DFT (r2SCAN) predicts that V5Si (vanadium silicide) (space group R-3m) has a volume of 13.3 Å³/atom.

DFT-PBEsol predicts that CsRb2BiF6 (cesium rubidium bismuth fluoride) (space group R3) has a me* of 1.54 m₀.

hybrid DFT (HSE06) predicts that NbVSe5 (niobium vanadium selenide) (space group C2) has a theoretical band gap Eg of 0.00 eV.

r²SCANh gives TiClI3 (space group P63mc) (at p = 6 GPa) a theoretical band gap Eg of 2.02 eV.

DFT (r2SCAN) gives B2 CoFe (space group Pm-3m) (biaxially strained by -1.2% in the (110) plane) a crystallographic density Dx of 8.482 g/cm³, an average distance from each atom to its closest neighbor of 2.428 angstrom, a shortest center-to-vertex distance in the Co coordination polyhedron of 2.428 angstrom, a largest Co–ligand distance in the first coordination shell of 2.460 angstrom and a lattice strain perpendicular to the (110) planes of 0.719 %. As measured, unstrained CoFe (wairauite, Pm-3m) has a density of 8.23 g/cm³ (calculated from X-ray cell).

DFT (LDA) gives HfCr5Ga2 intermetallic (space group P-4m2) a DOS within ~0.2 eV of EF of 0.832 states/eV per atom.

DFT-PBEsol predicts that Al3Ga5C2O8 (space group P1) has a Hill-averaged shear modulus GH of 58.34 GPa, a Young's modulus (Voigt–Reuss–Hill average) of 150.3 GPa, a max. Γ phonon freq. (computed cell) of 853.9 cm^-1, an enthalpy of mixing ΔH_mix from the Cmc21 end members Al4CO4 and Ga4CO4 of -2.348 meV per atom, a Hill-averaged Poisson ratio of 0.288 and a longitudinal wave velocity of the polycrystalline aggregate of 6.949 km/s.

hybrid DFT (HSE06) predicts that In2Ge2O7 (indium digermanate) (space group C2/m) (in the Y2Ge2O7 lattice) has a theoretical minimum direct band gap of 3.076 eV. Experiment gives unstrained In2Ge2O7 (C2/m) a band gap of 4.43 eV.

vdW-DF3-opt1 predicts that ZnIn2Se4 (space group P-42m) (remark: without LO-TO splitting) has a maximum zone-center phonon frequency (no LO-TO splitting) of 210 cm^-1.

hybrid DFT (HSE06) gives Ta3Mo2 intermetallic (space group R-3m) a theoretical band gap Eg of 0.00 eV.

hybrid DFT (HSE06) predicts that Mg3ZrAg4 intermetallic (space group P4/mmm) has a theoretical band gap Eg of 0.00 eV.

SCAN gives Rh3P2 (space group P-4m2) a DOS within ~0.4 eV of EF of 0.519 states/eV per atom.

SCAN predicts that La2InFeO6 (lanthanum indium iron oxide) (space group R-3) (remark: not the ground state) has a magnetic moment per atom of 0.50 μB per atom.

hybrid DFT (HSE06) predicts that V2GaC MAX phase (biaxially strained by -1.5% in the (0001) plane) has a theoretical band gap Eg of 0.00 eV.

MEAM (force field) predicts that Fe3CoMn2 intermetallic (space group P4/mmm) (at p = 5 GPa) has a lowest optical phonon frequency at Γ (imaginary shown as negative) of 78.11 cm^-1.

hybrid DFT (HSE06) predicts that 15R-carborundum (+0.8% uniaxial deformation along [11-20]) has a strain averaged over the two transverse directions of -0.118 %.

DD-RSH-CAM gives Na7BiO6 (space group R3) a theoretical band gap Eg of 4.59 eV.

N12 gives IrCd2 intermetallic (space group Fm-3m) (in the IrIn2 lattice) a lowest optical phonon frequency at Γ (imaginary shown as negative) of 139.7 cm^-1.

DFT (r2SCAN) predicts that Ni2In-type MnCoGe (biaxially strained by +0.8% in the (10-10) plane) has a magnetic moment per atom of 1.45 μB per atom. Experiment gives unstrained MnCoGe (Ni2In type, P63/mmc) a saturation moment per atom of 0.9 μB.

rVV10 gives MgAu2F8 (space group C2/m) (-4.5% biaxial strain in the (001) plane) a lowest optical phonon frequency at Γ (imaginary shown as negative) of -52.83 cm^-1.

DFT-PBEsol gives FeTi intermetallic (space group R-3m) a volume of 12.4 Å³/atom. When FeTi (Pm-3m) is measured, the volume is 13.18 Å³/atom (diffraction).

DFT (r2SCAN) gives GaAlPAs (space group R3m) (-1% uniaxial strain along [0001]) an E_strain of 1.067 meV per atom and a uniaxial stress (tension positive) of -1.556 GPa.

DFT (r2SCAN) predicts that LuNbO4 (lutetium orthoniobate) (space group C2/m) has a lowest optical phonon frequency at Γ (imaginary shown as negative) of 36.53 cm^-1, an ε∞ (isotropic average) of 4.055 and a mean long-wavelength refractive index of 2.014.

DFT-PBEsol predicts that LuAg2GaS4 (lutetium silver gallium sulfide) (space group I-4) has a me* of 0.26 m₀.